DFT results

Calculations on Al2 Au1 In1 P4 (space group Pmm2) with MACE-MPA-0 (machine-learned potential) yield an atomic volume of 22.2 Å^3/atom.

Calculations on Ba1 Cd2 Sb2 (space group P-3m1) with vdW-DF (remark: without LO-TO splitting) yield a highest-frequency Γ mode without LO–TO splitting of 118 cm-1.

Measurements on PbFCl (P4/nmm) at ambient pressure find a band gap of 5.2 eV (single crystal, reflection spectroscopy). Calculations on matlockite (PbFCl) (pressurized to 6 GPa) with GGA-PBEsol yield a calculated minimum direct band gap of 3.414 eV.

With GGA-PBE, we obtain for Al3 B1 In2 N6 (space group P3m1) an atomic volume of 11.6 Å^3/atom.

With GGA-PBEsol, we obtain for Al1 Cu1 Ni4 Se8 (space group F-43m) a heat of formation of -0.34 eV per atom.

Calculations on B3 C1 Ti4 (space group Pm) (biaxial ε_∥ = +1.6%, (001) plane) with PET-OMAD-S (machine-learned potential) yield an atomic volume of 10.2 Å^3/atom.

With GGA-PBEsol, we obtain for Fe3 Li3 Se4 (space group Cm) (remark: not the ground state) a mass density of 4.475 g cm⁻³, a ⟨d_NN⟩ of 2.461 Å, a unit-cell parameter a of 10.00 Å, a unit-cell parameter b of 9.417 Å, a lattice constant c of 3.974 Å and a β angle of the conventional unit cell of 91.78 °.

With GGA-PBE, we obtain for Ni1 Si4 Ta3 (space group Pm) a heat of formation of -0.33 eV per atom.

With r²SCAN, we obtain for B2 ScAg (space group Pm-3m) (remark: without LO-TO splitting) a highest-frequency Γ mode without LO–TO splitting of 165 cm-1.

With GGA-PBEsol, we obtain for Ag1 Bi1 O2 (space group C2/m) (+1.2% axial strain in the [001] direction) an E_strain of 0.359 meV atom⁻¹ and an applied uniaxial stress (σ > 0 for tension) of 0.684 GPa.

Calculations on Bi2 O6 Pb1 Ti1 (space group R3) with DFT-LDA yield a hole conductivity effective mass (directional harmonic mean) of 1.076 m_e.

Calculations on Pb1 Si1 Ti2 (space group P-6m2) (biaxial ε_∥ = -1%, (0001) plane) with GGA-PBE yield a calculated bandgap of 0.00 eV.

With GGA-PBE, we obtain for N1 Ta1 Ti1 (space group Cmmm) a density of electronic states g(E) within roughly 0.2 eV on either side of the Fermi level of 0.555 states/eV per atom.

With GW (G0W0@PBE), we obtain for LiAlS2 (space group P3m1) a calculated bandgap of 3.29 eV.

With DFT-LDA, we obtain for TaMoS4 (space group Cm) a density of electronic states g(E) within roughly 0.2 eV on either side of the Fermi level of 0.457 states/eV per atom.

Calculations on bismuth monotelluride (space group R-3m) (under biaxial strain of +2.25% in the (0001) plane, other dimensions fixed) with GGA-PBEsol yield a density of electronic states g(E) within roughly 0.2 eV on either side of the Fermi level of 0.657 states/eV per atom and a ⟨σ_∥⟩ (tension positive) of 2.859 GPa.

Calculations on ordered Sc0.5Al0.5N (space group P4/mmm) (biaxial ε_∥ = -1.6%, (110) plane) with r²SCAN (remark: without LO-TO splitting) yield a highest-frequency Γ mode without LO–TO splitting of 691 cm-1.

Experimentally, CsAuCl3 (I4/mmm) has a = 7.51, c = 10.89 Å (K7_6). Calculations on tetragonal CsAuCl3 perovskite with r²SCAN yield a mass density of 4.739 g cm⁻³, a ⟨d_NN⟩ of 2.613 Å, a unit-cell parameter a of 7.464 Å, a lattice constant c of 10.97 Å and an average distance from the Cl site to its first coordination shell of 2.329 Å.

With DFT-LDA, we obtain for Nb1 O5 Ta1 (space group Pm) (-1% axial strain in the [001] direction) (remark: doubtful) a ⟨d_NN⟩ of 1.893 Å and a minimum first-shell coordination distance d_min of O of 1.834 Å.

Calculations on K4InTaCl12 (space group R-3m) with GGA-PBEsol (remark: doubtful) yield a hole conductivity effective mass (directional harmonic mean) of 2.339 m_e.

With GGA-PBEsol, we obtain for TaVSe2 (space group R-3m) (on the lattice of TaVS2) a density of electronic states g(E) within roughly 0.2 eV on either side of the Fermi level of 1.023 states/eV per atom and a Fermi velocity averaged over the Fermi surface of 3.579 10⁵ m/s.

Calculations on Cl3 P1 Sc2 (space group P4/mmm) (+1.5% axial strain in the [110] direction) with PET-MAD-S 1.6 (machine-learned potential) yield an E_strain of 1.767 meV atom⁻¹ and an applied uniaxial stress (σ > 0 for tension) of 1.641 GPa.

Calculations on Al1 Li1 O8 W2 (space group P2) (biaxial ε_∥ = -2.25%, (100) plane) with PET-OMAD-S (machine-learned potential) yield an E_strain of 9.209 meV atom⁻¹ and a ⟨σ_∥⟩ (tension positive) of -6.451 GPa.

With PET-OMAD-S (machine-learned potential), we obtain for Mo1 Ta1 (space group Cmmm) a frequency of the lowest Γ-point optical mode (negative values denote imaginary frequencies) of 159.8 cm-1.

With LAK, we obtain for Lu1 O7 Sc1 Si2 (space group C2) (-1.5% axial strain in the [100] direction) a calculated minimum direct band gap of 5.421 eV.

Calculations on Mg4 Sr1 Ti1 (space group P-6m2) with DFT-LDA yield a spin polarization around the Fermi energy of -5.64 %.

With DFT-LDA, we obtain for Hf2CAl (space group Imm2) a density of electronic states g(E) within roughly 0.2 eV on either side of the Fermi level of 0.609 states/eV per atom and a Fermi velocity averaged over the Fermi surface of 2.875 10⁵ m/s.

With GGA-PBEsol, we obtain for Al4 N1 Sb3 (space group P-43m) (in the unit cell of Ga4Sb3N) a density of electronic states g(E) within roughly 0.2 eV on either side of the Fermi level of 0.390 states/eV per atom.

In the lab, Se (P3221) shows a highest zone-centre phonon of 233 cm⁻¹ (trigonal, vibrational spectroscopy). With revPBE+D3(BJ), we obtain for trigonal Se (space group P3221) (remark: without LO-TO splitting) a highest-frequency Γ mode without LO–TO splitting of 203 cm-1.

In experiments on CoSi (P213), the C11 is 345.3 GPa (single crystal, 300 K), the C12 is 133.2 GPa (single crystal, 6.5 K, sound velocities) and the C44 is 115.9 GPa (single crystal, 300 K). Calculations on FeSi-type cobalt monosilicide with r²SCAN yield an arithmetic mean of the Voigt and Reuss shear moduli of 132.4 GPa, an isotropic Young's modulus in the Voigt–Reuss–Hill (VRH) scheme of 336.8 GPa, an elastic modulus C11 of 416.9 GPa, an elastic modulus C12 of 159.9 GPa, an elastic modulus C44 of 135.1 GPa and a Poisson's ratio (Hill) of 0.271.

Calculations on Co2 Ni1 Si6 (space group P-3m1) with DFT-LDA yield a heat of formation of -0.59 eV per atom.

With r²SCAN, we obtain for K1 La1 O6 Ti2 (space group P4/mmm) a heat of formation of -3.40 eV per atom.